1. monoclinic ordered W0.5Mo0.5Te2 (space group No. 8), isolated sheet, 1L: PBE0@PBE E_vac − E_VBM 5.25 eV
2. InP, slab cut parallel to the (10-10) plane, thickness ≈ 10 Å, N substituted for the outermost P: PBE mean distance to the closest neighbouring atom 2.593 angstrom, thickness t measured between outermost atomic centres 7.201 angstrom, first-neighbor distance from a substitutional site to the film's host atoms 2.451 angstrom
3. TiCrCl6 (space group C2), sheet, 1 layer: LDA maximum site-projected spin moment 2.855 μ_B
4. hexagonal TaSSe (space group No. 186), isolated sheet, 1L: optB86b-vdW calculated band gap 0.00 eV; vs experiment: bulk TaSSe (phase not stated): band gap 0 eV (a metal, no gap)
5. hexagonal Cu3Sn (space group No. 194), (0001) surface plane, 4.3 Å thick film: PBEsol DOS near EF (about ±0.2 eV) 0.509 states/eV per atom
6. wurtzite InAs, (10-10) surface plane, 15.1 Å thick film: r2SCAN E_vac − E_VBM 5.11 eV; vs experiment: InAs (F-43m): ionisation energy 5.3 eV (photoemission threshold)
7. Co2Pd, slab cut parallel to the (110) plane, slab thickness ca. 7 Å, Miller indices {100} referred to the underlying cubic lattice: PBE work function φ 4.29 eV
8. BP (space group P63/mmc), sheet, 5 layers: rev-vdW-DF2 electron affinity 5.31 eV
9. orthorhombic TiGaSb (space group No. 43): MACE-MPA-0 (machine-learned potential) bulk modulus 88 GPa
10. monoclinic ordered MgSe0.25Te0.75 (space group No. 8), (010) surface plane, 11.3 Å thick film: HSEsol electron affinity 3.27 eV
11. monoclinic Ni2Ag3 (space group No. 12): PBEsol maximum site-projected spin moment 0.252 μ_B
12. orthorhombic NbMo2 (space group No. 69): PBEsol lowest optical phonon frequency at Γ (imaginary shown as negative) 150.0 cm⁻¹
13. WMoC2 (space group P-6m2), (11-20) surface, 5.8 Å film: PBEsol DOS near EF (about ±0.2 eV) 0.579 states/eV per atom
14. orthorhombic ordered RbPbCl1.5I0.5Br (space group No. 25): r2SCAN atomic volume 40.4 A^3/atom
15. rock-salt CrTe, (001) surface plane, 14.3 Å thick film: BLYP net magnetic moment μ 2.00 μB per atom
16. rhombohedral Bi2SSeTe (space group No. 160), isolated sheet, 3-layer: PBE+D3(BJ) cleaving energy 0.46 J/m²
17. monoclinic ordered WSe1.5Te0.5 (space group No. 12): vdW-DF-cx calculated band gap 0.84 eV
18. rhombohedral TaNbCN (space group No. 160), W_Nb, 1/7 substitution: r2SCAN (remark: doubtful: it includes the strain energy of another functional's geometry) substitutional energy 1.88 eV
19. tetragonal PtNiSi2 (space group No. 99): PBEsol lattice constant a 3.263 angstrom, lattice constant c 4.854 angstrom, ρ 9.957 g/cm³, mean distance to the closest neighbouring atom 2.352 angstrom, mean bond length at the Si site for 10-fold coordination 2.575 angstrom
20. wurtzite CuCl: PBEsol atomic volume 18.7 A^3/atom; vs experiment: volume 21.25 Å³/atom (diffraction)
21. MoAlB MAB phase, (001) surface plane, 6.2 Å thick film: r2SCAN mean distance to the closest neighbouring atom 2.157 angstrom, film thickness t from the outermost nuclear positions 4.770 angstrom, minimum interatomic distance 1.760 angstrom
22. orthorhombic LiGaS2 (space group No. 33), (100) surface plane, 6.5 Å thick film: PBE+D3(BJ) E_vac − E_VBM 6.02 eV
23. orthorhombic ordered K0.5Na0.5Y2CuS4 (space group No. 38): PBEsol ΔEf -1.71 eV atom⁻¹
24. 211 MAX phase V2AlC, (10-10) surface plane, 5.0 Å thick film: r2SCAN work function φ 4.32 eV
25. SnBiSbTe4, neutral V_Te (next to 3 Sb and 3 Sn) in a sheet, 28 atoms per supercell: LAK electron affinity 3.92 eV
26. TiWC (space group P3m1), (11-20) surface, 7.5 Å film: PBE DOS near EF (about ±0.2 eV) 0.811 states/eV per atom
27. orthorhombic AgLiS (space group No. 63), (100) surface plane, 4.5 Å thick film: PET-MAD-S 1.6 (machine-learned potential) E_surf 0.39 J/m²
28. HfAl (space group P-6m2), (11-20) surface, 10.7 Å film: r2SCAN+D3(BJ)-ATM DOS near EF (about ±0.2 eV) 0.543 states/eV per atom
29. B2 TiZn, (110) surface plane, 6.6 Å thick film: PBE E_surf 1.82 J/m²
30. rhombohedral ordered In0.5Ga0.5AlO3 (space group No. 146), neutral V_Ga, 40 atoms per supercell: PBE calculated widest band gap in the vicinity of the Fermi level 2.596 eV, calculated ε(lowest unoccupied) − ε(highest occupied) 0.000 eV
31. ThCr2Si2-type BaFe2As2, (101) surface plane, 3.8 Å thick film: PBE (remark: doubtful) E_surf 1.08 J/m²
32. orthorhombic ordered Zr0.5Ti0.5Si (space group No. 31): SevenNet-0 (machine-learned potential) (remark: without LO-TO splitting) top zone-centre optical mode 371 cm⁻¹